Simulation summary

crystal	symmetry	system	functional	remark	calculated band gap [eV]	experimental value
PdS6Br2	P-1	-	TASK	-	1.38	-
Be2Cd3Se4Te	Imm2	-	HISS+SOC	-	1.87	-
CdPb3S2Se2	R3m	biaxial ε∥ = -1.5%, (11-20) plane	r²SCAN+rVV10	-	0.78	-
GaHg2CuS4	C2	-	HSE06 hybrid DFT	-	1.02	-
Ti2Sc2O7	Fd-3m	-	DFT (PBEsol)	-	2.32	-
RhRbCs3O4	Cm	-	M08-HX	-	5.11	-
Zn7PbS7Se	P3m1	-	PBEsol+D3(BJ)	-	0.35	-
CdHgMg2Se4	P3m1	-	r2SCAN meta-GGA	-	1.02	-
C10H10F6BrN2P	C2/m	-	DFT-LDA	-	4.05	-
CdPb2Te3	I4/mmm	-	DFT (PBEsol)	-	0.00	-
silicon dioxide (SiO2)	Ia-3d	-	DD-PBE0	-	10.63	SiO2 (phase not stated): band gap 9.0 eV (indirect)
Ge2Sn2TeSSe2	Cm	-	SCAN+rVV10	-	0.58	-
Cd3Pb2Se4Te	R3m	-	DFT (PBEsol)	-	0.27	-
GaInS3	P6_1	-	TPSS	-	2.37	band gap 2.73 eV (imaging spectroscopic ellipsometry)
SnGeSeTe	Pm	biaxial ε∥ = -1.5%, (001) plane	r²SCAN+rVV10	-	0.27	-
Sn2Ti3Hf	P-6m2	-	optB88-vdW	-	0.00	-
Pt5GeP	P4/mmm	-	r2SCAN meta-GGA	-	0.00	-
Fe5Ni4Si3	Imm2	-	DFT (PBEsol)	-	0.00	-
antiperovskite Sr3SnO	Pm-3m	+1.5% shear strain between [110] and [001]	mBJ	doubtful: the gap is so narrow that the bands may be crossed or inverted	0.12	-
Ni6CoFe	Cmcm	biaxial ε∥ = +0.5%, (010) plane	r2SCAN meta-GGA	-	0.00	-
boron nitride (BN)	F-43m	(111) in-plane biaxial strain of +2%, no out-of-plane cell relaxation	GW (G₀W₀@PBE)	-	6.00	unstrained BN (zincblende, F-43m): band gap 6.4 eV (300 K)
Al2Ga3InN6	C222	biaxial ε∥ = -2%, (001) plane	HSE06 hybrid DFT	-	3.11	-
Co3Ir3W2	P-6m2	-	mTASK	-	0.00	-
V2Se	P4/nmm	-	HSEsol	-	0.00	-
AgNCO	P-1	-	rev-vdW-DF2	-	1.86	-
Cd3MgS3Te	P3m1	at 4 GPa	HSE06 hybrid DFT	-	1.13	-
CoPb2TeO6	R-3	uniaxial strain ε = +3.6% along [0001]	TASK	-	1.11	-
Rh4Fe	R-3m	-	PBEsol+SOC	-	0.00	-
HgZnPb2Te4	P2/m	under an applied pressure of 4.5 GPa	r2SCAN meta-GGA	-	0.00	-
C7H5Br2NO2	P-1	+2% uniaxial strain along [010], other dimensions held	r²SCAN+rVV10	-	2.87	-
xenon (Xe)	Fm-3m	starting from cubic close packing	HSE06+D3	-	7.38	Xe (solid): band gap 9.28 eV (Wannier exciton series limit, exciton absorption spectra)
Ir2VTa3	Fmm2	cell parameters taken from Ta3VCo2	HISS	-	0.00	-